Calculated properties

compound	symmetry	system	method	remark	IP [eV]	experimental value
(11-20)-oriented Ca₂NI surface	R-3m, rhombohedral	7.5 Å film	PBEsol	-	3.50	-
(10-10)-oriented NaNbS₂ surface	P6₃/mmc, hexagonal	5.9 Å film	HSE06@PBE	-	4.32	-
BN	P-6m2, hexagonal	ultrathin sheet, 2 layers	r2SCAN	doubtful	6.09	-
BiSb₃Se₄Te₂	-	ultrathin sheet	LDA	doubtful	5.73	-
(110)-oriented AlTaO₄ surface	I4₁md, tetragonal	9.2 Å film	HSE06@PBE	-	9.19	-
Hf4S4TeSe3	-	sheet	PBEsol	-	5.32	-
(110)-oriented Rb₂ClBr surface	P4/mmm, tetragonal	14.5 Å film	r2SCAN	-	5.65	-
α-quartz SiO2	P3121	(0001) surface, 7.4 Å film	PBE	-	8.45	SiO2 (amorphous): ionisation energy = 9.4 eV
(100)-oriented In₂O₃ surface	Pbcn, orthorhombic	4.0 Å film	vdW-DF-C09	-	6.06	In2O3 (Ia-3): ionisation energy = 8.15 eV
InGaSSe	R3m	sheet, 1 layer	r2SCAN+D3(BJ)	doubtful	6.61	-
HfS₂	-	ultrathin sheet	r2SCAN	-	7.22	-
Sc₂Te₃	R-3m, rhombohedral	ultrathin sheet, 3 layers	vdW-DF-cx	-	5.18	-
SbAsO₄	P2₁/m, monoclinic	ultrathin sheet, 2 layers	PBEsol+D3(BJ)	-	6.22	-
ScGa2Al3N6	C2/m	(010) surface, 8.9 Å film	RPBE	-	4.74	-
(001)-oriented diamond cubic Si surface	-	5.4 Å film, hydrogen-capped	PBEsol	-	5.36	-
HfTe₅	-	S at the Te position (STe) (next to 2 Hf and 1 Te) in a sheet, 5% S	PBE	doubtful: the k-points may have missed a band edge, or a crossing of bands	4.41	-
CsI	Fm-3m	(001) surface, 7.6 Å film	r2SCAN	-	5.70	CsI (Pm-3m): ionisation energy = 6.45 eV (photoelectric threshold)
Cd2SSe	P3m1	(11-20) surface, 8.4 Å film	HSE06	-	6.58	-
(111)-oriented cubic Ag₂O surface	-	10.9 Å film	r2SCAN	-	5.06	-
ZrSe₃	P2₁/m, monoclinic	ultrathin sheet, 2 layers	r2SCAN+rVV10	-	5.43	-
Y₂O₃	-	slab cut parallel to the (100) plane, about 11 Å thick, with Se for the outermost O	PBEsol	-	4.73	-
In3AlP4	Cm	(010) surface, 4.1 Å film	revPBE	-	5.41	-
(10-10)-oriented wurtzite BeO surface	-	18.7 Å film	PBEsol	-	7.13	-
(110)-oriented KNaGeF₆ surface	F-43m, cubic	8.8 Å film	revPBE+D3(BJ)	-	8.25	-
MnBi₂Se₂Te₂	R3m, rhombohedral	ultrathin sheet, 2 layers	LDA	doubtful	5.42	-
(100)-oriented δ-ZnCl₂ surface	-	9.6 Å film	PBE	-	7.10	-
TiO2(B)	C2/m	(001) surface, 12.5 Å film	LAK	-	7.28	TiO2 (P42/mnm): ionisation energy = 7.36 eV (single crystal, (001) face, photoelectron spectroscopy)
(100)-oriented MgHg₂Zn₃O₆ surface	C2, monoclinic	15.2 Å film	PBE	-	5.82	-
(11-20)-oriented Al₂NP surface	R3m, rhombohedral	6.9 Å film	HSE06	-	5.75	-
(001)-oriented In₂WO₆ surface	P4₂/mnm, tetragonal	9.6 Å film	WC	-	4.81	-
Sb₄Se₃Te₃	-	ultrathin sheet	HSE06	doubtful	4.70	-
beta-GaSe	P6₃/mmc, hexagonal	ultrathin sheet, 3 layers	LDA	-	5.38	GaSe (phase not stated): ionisation energy = 5.4 eV